DFT results

crystal & symmetry & system & method & remark & result & measured \\
\hline
tetragonal zircon BiVO$_{4}$ & #141 & - & DD-PBE0 & - & calculated band gap 3.82 eV & - \\
Cs$_{2}$Ag$_{2}$TiTe$_{4}$ & #21 & - & GGA-PBEsol & - & min. optical phonon freq. at Γ (imag. as negative) 34.81 cm⁻¹ & - \\
BaLaPt$_{2}$Bi$_{2}$ & #164 & at the lattice parameters of BaLaNi$_{2}$Bi$_{2}$ & LDA & - & density of states within about 0.2 eV of the Fermi energy 0.401 states/eV per atom & - \\
Sn3Ge2SiN8 & R3m & at 6 GPa & GGA-PBEsol & - & average volume per atom 10.9 Å³ per atom & - \\
LiLuS2 & R-3m & - & GGA-PBEsol & - & cell parameter a 3.779 Å; c lattice constant 18.17 Å; volumetric mass density 5.455 g/cm3; mean NN distance 2.655 Å & a = 3.813, c = 18.41 Å (α-NaFeO2 type, X-ray diffraction) \\
spinel Si$_{3}$N$_{4}$ & - & under +1.8% shear between [001] and [110] & HSE & - & calculated minimum vertical band gap 4.582 eV & unstrained Si3N4 (Fd-3m): band gap 4.85 eV (powder, soft X-ray emission and absorption) \\
NaSbF$_{6}$ & #148 & - & GGA-PBEsol & without LO-TO splitting & highest Γ-point phonon frequency 641 cm⁻¹ & - \\
ZrTiGe$_{2}$Si$_{2}$ & #5 & - & r²SCAN & - & bulk resistivity at room temperature 15.2 uOhm cm & - \\
Na2HgBr3Cl & Cm & - & LDA & doubtful: it includes the strain energy of another functional's geometry & E$_{f}$ -1.29 eV atom⁻¹ & - \\
SnSi4 & C2/m & - & HSE & - & average volume per atom 22.6 Å³ per atom & - \\
Cd$_{3}$Zn$_{4}$Se$_{7}$ & #160 & - & GGA-PBEsol & - & average volume per atom 24.7 Å³ per atom & - \\
Hf$_{2}$VS$_{2}$Se$_{3}$Te & #8 & - & r²SCAN & - & density of states within about 0.4 eV of the Fermi energy 0.313 states/eV per atom; spin polarisation near the Fermi level 52.51 %; maximum local spin moment 1.375 μ_B & - \\
FeGa2Se4 & I-42m & - & GGA-PBEsol & - & E$_{f}$ -0.40 eV atom⁻¹ & - \\
Ag$_{2}$AuTlTiS$_{4}$ & #111 & - & mBEEF & - & average volume per atom 26.0 Å³ per atom & - \\
BeZnI$_{3}$Br & #1 & - & LDA & doubtful & orientationally averaged effective hole mass (harmonic average) 1.647 m₀ & - \\
PdAuCuZn & #47 & - & GGA-PBEsol & - & E$_{f}$ -0.32 eV atom⁻¹ & - \\